Crystal, Space group, Case, Functional, Remark, Result, observed
Co₃NiGeSi₃, "R3, no. 146", "neutral Ni vacancy defect, 32-atom simulation cell", PBEsol, -, "avg. 1NN radial relaxation around the defect (+ outward, − inward) -0.042 angstrom; maximum host-atom displacement Δr_max 0.114 angstrom", -
MoSeTe, "R3m, no. 160", "two-dimensional (2D) nanosheet, layer count 4", LDA, -, cleaving energy 0.37 J m-2, -
ordered Sn₀.₅Ge₀.₂₅Si₀.₂₅, "P3m1, no. 156", "Sb substitutional on Si (next to 4 Sn), 1 out of 8", PBEsol, -, DOS within ~0.4 eV of EF 0.208 states/eV per atom, -
Pt₂NCl, "P-4m2, no. 115", -, PBEsol, -, calculated E_gap (HOMO-LUMO) 0.000 eV, -
Ga₂S₃ (gallium sulfide), "R-3c, no. 167", -, LDA, -, ΔEf -0.70 eV/atom, Ga2S3 (Cc): formation enthalpy = -122.8 kcal/mol (298 K)
ordered Cd₀.₇₅Hg₀.₂₅Te, "P-43m, no. 215", -, PET-OMAD-S (machine-learned potential), -, V/N 34.4 A^3/atom, -
In₂GaPAs₂, "Imm2, no. 44", -, MACE-MPA-0 (machine-learned potential), -, lowest zone-centre optic mode frequency (negative when imaginary) 57.28 cm^-1, -
chalcopyrite MgSiN₂, -, "(110) surface, film 6.5 angstroms in thickness", PET-MAD-S 1.6 (machine-learned potential), -, surface energy σ 2.20 J m-2, -
InGaAlP₃ (indium gallium aluminum phosphide), "P3m1, no. 156", -, HSEsol, -, calculated largest energy gap near the Fermi level 1.933 eV; calculated E_gap (HOMO-LUMO) 1.933 eV, -
MgSiO₃, "C2/m, no. 12", "(001) surface, film 5.6 angstroms in thickness", SevenNet-0+D3(BJ) (machine-learned potential), -, surface energy σ 1.49 J m-2, -
Pb₄SnS₂Se₃, "R-3m, no. 166", "(11-20) surface, film 4.3 angstroms in thickness", PBEsol, -, ionization potential 4.59 eV, -
FeAs₂ (iron arsenide), -, "(100) thin film, approximately 10 Å thick, with Bi on the outermost As sites", r2SCAN, -, total magnetic moment per atom 0.36 Bohr magnetons per atom, -
GeO₂, "I4₁/amd, no. 141", -, PBEsol, -, unit cell dimension a 3.727 angstrom; lattice constant c 9.092 angstrom, -
Sn₂Si₃GeC₄, "P3m1, no. 156", -, PBE, -, ΔEf 0.28 eV/atom, -
CuAu-ordered GaAlAs2, P-4m2, -, GW (G0W0 from PBE), -, calculated E_gap 1.70 eV, -
orthorhombic PtSi, -, "(010) surface, film 10.8 angstroms in thickness", PBEsol, -, work function 4.99 eV, PtSi (Pnma): work function = 5.4 eV (300 K)
Ti4InC2Sb, P-6m2, "(11-20) surface, 4.8 Å film", LDA, doubtful: it includes the strain energy of another functional's geometry, surface energy σ 2.24 J m-2, -
MgGePb₂N₄, "I-4, no. 82", "In substitutional on Ge, 1 out of 4", PBEsol, -, unit cell dimension a 5.101 angstrom; lattice constant c 9.524 angstrom; mean dopant–neighbour distance over the 4 closest atoms 2.157 angstrom; per-atom volume change ΔV/V0 1.872 %, -
ZrTiO4, I41/a, -, PBE, -, calculated Eg^dir 3.306 eV, "ZrTiO4 (alloy, Pbcn): band gap = 3.65 eV (diffuse reflectance at room temperature)"
MnSbS₃, "R-3, no. 148", -, PBEsol, -, maximum spin magnetic moment on a single atom 2.799 Bohr magnetons, -
chalcopyrite CdGeP2, I-42d, "(110) surface, 6.1 Å film", HSE06@PBE, -, calculated Eg^dir 1.181 eV, "CdGeP2 (chalcopyrite, I-42d): band gap = 1.72 eV (300 K, direct, undoped)"
ordered GeS₀.₅Se₀.₅, "P2₁/m, no. 11", -, LDA, -, electron effective mass m* 0.24 m_0, -
Li₂VBiO₆ (lithium vanadium bismuth oxide), "R3, no. 146", -, AM05, -, calculated E_gap 1.24 eV, -
Mo2S3Se, Pm, "sheet, 2 layers", PET-OMat-S+D3(BJ) (machine-learned potential), -, cleaving energy 0.53 J m-2, -